Calculated properties

Q: What does r2SCAN+rVV10 give for Sb₂SSeI₂ (space group Pmn2₁, orthorhombic)?
A: The calculated smallest direct gap is 1.770 eV.

Q: What does GFN1-xTB (tight binding) give for WMoS4 (space group P-6m2) (+0.5% uniaxial strain along [0001]) (remark: doubtful: it relaxed to a cell whose proportions differ from the given one's by over 8%)?
A: The calculated smallest direct gap is 1.110 eV.
Measurements on unstrained WMoS4 (alloy, P63/mmc) find a smallest direct gap of 1.85 eV (photoluminescence).

Task: estimate the DFT (PBEsol) result for ordered Mg₀.₂Cd₀.₆Zn₀.₂Te (space group Cm, monoclinic) (-2% biaxial strain in the (001) plane).
Answer: calculated smallest direct gap 1.007 eV

Task: estimate the DFT (PBEsol) result for wurtzite aluminum antimonide (-1.5% biaxial strain in the (0001) plane).
Answer: calculated smallest direct gap 1.167 eV
Experimentally, unstrained AlSb (zincblende, F-43m) has a smallest direct gap of 2.22 eV (298 K, electroreflectance).

Task: estimate the HSE06@PBE result for GeSi₂O₆ (space group C2, monoclinic) (+2% biaxial strain in the (001) plane).
Answer: calculated smallest direct gap 6.822 eV

Q: What does HSE06@PBE give for a sheet of ZrPtS4 (+2% uniaxial strain in its plane, at right angles to a shortest lattice vector)?
A: The calculated smallest direct gap is 2.032 eV.

Task: estimate the HSE06@PBE result for W₂MoO₉ (space group Cmmm, orthorhombic) (+2% uniaxial strain along [010], other dimensions held).
Answer: calculated smallest direct gap 2.537 eV

Task: estimate the GW (G0W0@PBE) result for YIn₅N₆ (space group P3̄m1, trigonal).
Answer: calculated smallest direct gap 0.852 eV

Q: What does PBE0 give for ordered In₀.₅Al₀.₅N (space group P3m1, trigonal)?
A: The calculated smallest direct gap is 2.615 eV.
In the lab, In0.5Al0.5N (alloy, wurtzite, P63mc) shows an optical gap of 2.56 eV (film, sputtered on sapphire, degenerate n-type 10^20-10^21 cm-3, Burstein-Moss shifted).

Q: What does DFT (r2SCAN) give for chalcopyrite AgInS2 (space group I-42d) (-3% biaxial strain in the (110) plane, other dimensions held)?
A: The calculated smallest direct gap is 0.889 eV.
Measurements on unstrained AgInS2 (chalcopyrite, I-42d) find a band gap of 1.9 eV (direct, at unspecified low temperature, electroreflectance).

Task: estimate the HSE06@PBE result for β-Si3N4 (space group P63/m).
Answer: calculated smallest direct gap 6.043 eV
Measurements on Si3N4 (c (cubic), Fd-3m) find a band gap of 4.8 eV.

Q: What does SCAN give for ScTaO4 (space group Cmc21)?
A: The calculated smallest direct gap is 4.033 eV.